First-principles data

Task: estimate the r2SCAN-L result for SrLaSi4 [I-4m2].
Answer: mean density of states in a window of roughly ±0.4 eV centred on EF 0.319 states/eV per atom

Q: What does HSE give for the (100) surface of YSc2Sb3 [I4/mmm] (4.2 Å film)?
A: The conduction band minimum below the vacuum level is 3.72 eV.

Q: What does HSE give for a (100) slab of YTi2Co2 [I4/mmm] (d_slab = 12.3 Å) (remark: doubtful: it includes the strain energy of another functional's geometry)?
A: The surface formation energy is 1.86 J/m².

Task: estimate the GGA-PBEsol result for Cr_Fe in ZrFe3B2 [P6/mmm] (sublattice concentration 1/18).
Answer: mean density of states in a window of roughly ±0.4 eV centred on EF 0.836 states/eV per atom, spin polarisation of the electronic states near the Fermi level -31.08 %, net μ_spin per cell 15.25 μ_B and highest spin moment of any atom 1.021 μ_B

Task: estimate the HSE result for MnRhCoGe [F-43m].
Answer: compression modulus 158 GPa

Q: What does GGA-PBEsol give for Ga_Al in LaAlO3 [Imma] (sublattice concentration 1/12)?
A: The theoretical maximum gap around the Fermi energy is 3.759 eV and the theoretical electronic gap between occupied and empty levels is 3.759 eV.
Experiment gives undoped LaAlO3 (perovskite, R-3c) a band gap of 5.6 eV.

Q: What does PET-MAD-S 1.6 (machine-learned potential) give for AgSbS2 [Pnma]?
A: The E_f is -0.27 eV/atom.
Experiment gives AgSbS2 (phase not stated) a formation enthalpy of -0.267 eV/atom (298 K, EMF).

Q: What does r²SCAN give for a (11-20) slab of LaY4Se5 [R-3m] (d_slab = 4.0 Å)?
A: The average nearest-neighbour interatomic distance is 2.780 Å, the slab thickness between the outermost nuclei is 2.810 Å and the separation of the closest pair of atoms is 2.723 Å.

Task: estimate the GGA-PBEsol result for a neutral Pt vacancy in Ti2RhPtCu2Al2 [P-4m2] (32-atom cell, from the pure elements).
Answer: ΔEf 3.18 eV

Task: estimate the r²SCAN result for Ba2CuAsO [P21/m].
Answer: direction-averaged hole mass mh (harmonic mean) 0.419 m0, G_VRH 28.77 GPa, modulus of elasticity (Hill average) 73.23 GPa, VRH Poisson's ratio 0.273, longitudinal wave velocity of the polycrystalline aggregate 3.986 km s⁻¹ and transverse sound velocity vt of the polycrystalline aggregate 2.229 km s⁻¹

Task: estimate the r²SCAN result for a (110) slab of TiTaNb2N4 [P4mm] (d_slab = 6.5 Å).
Answer: average nearest-neighbour interatomic distance 2.085 Å, slab thickness between the outermost nuclei 4.614 Å and separation of the closest pair of atoms 1.990 Å

Q: What does r²SCAN give for Ni4Au2CuAg2 [C2/m]?
A: The mean Ag–neighbor distance (12 nearest neighbors) is 2.761 Å and the mean Cu–neighbor distance (12 nearest neighbors) is 2.617 Å.

Q: What does r²SCAN give for HfGeSi2O8 [Immm]?
A: The a-axis lattice constant is 5.758 Å, the lattice parameter b is 6.151 Å and the c is 6.356 Å.

Task: estimate the PBEsol0 result for Mn substituting for Ru in B20 RuGe [P213] (1 in 16).
Answer: theoretical maximum gap around the Fermi energy 1.007 eV, theoretical electronic gap between occupied and empty levels 1.007 eV, net μ_spin per cell 5 μ_B and highest spin moment of any atom 4.096 μ_B
In experiments on undoped RuGe (B20 cubic, P213), the band gap is 0.15 eV (ceramic, electrical resistivity).

Q: What does WC give for CdHg3S4 [Pm-3m]?
A: The V/N is 20.3 A^3/atom.

Task: estimate the HSE result for Hf substituting for Nb (next to 7 Mo and 1 Nb) in Nb9Mo7 [Pm-3m] (1 in 18).
Answer: mean density of states in a window of roughly ±0.4 eV centred on EF 0.697 states/eV per atom

Q: What does r2SCAN+SOC give for a (11-20) slab of KZnSb [P-6m2] (d_slab = 4.5 Å)?
A: The conduction band minimum below the vacuum level is 2.23 eV.

Task: estimate the GGA-PBEsol result for a neutral Mg vacancy in MgSc2Au4Al [R-3m] (32-atom cell, from the pure elements).
Answer: ΔEf 1.96 eV

Task: estimate the GGA-PBEsol result for Sb_As (site 4 of 4) in ordered AlP0.5As0.5 [P1] (sublattice concentration 1/8) (remark: doubtful: it relaxed to a cell whose proportions differ from the given one's by over 8%).
Answer: theoretical maximum gap around the Fermi energy 1.185 eV and theoretical electronic gap between occupied and empty levels 1.185 eV

Q: What does r²SCAN give for Li_Nb in Cr3Si-type Nb3Pt (sublattice concentration 1/24)?
A: The ΔE_sub is 0.72 eV.

Q: What does WC give for Ta3Al2C [P4_132]?
A: The theoretical electronic gap between occupied and empty levels is 0.000 eV.

Q: What does Stillinger-Weber (force field) give for Zn6Te5S [P31m]?
A: The transverse sound velocity vt of the polycrystalline aggregate is 2.138 km s⁻¹ and the θD from the mean sound velocity is 238.7 K.

Q: What does r2SCAN+D3(BJ) give for a sheet of Bi2Te3-type In2Te3 [R-3m] (3 layers) (remark: doubtful)?
A: The mean density of states in a window of roughly ±0.2 eV centred on EF is 0.269 states/eV per atom.

Task: estimate the vdW-DF3-opt2 result for Pd6Se7Cl [P2_1/m] (mid pair).
Answer: mean density of states in a window of roughly ±0.4 eV centred on EF 0.574 states/eV per atom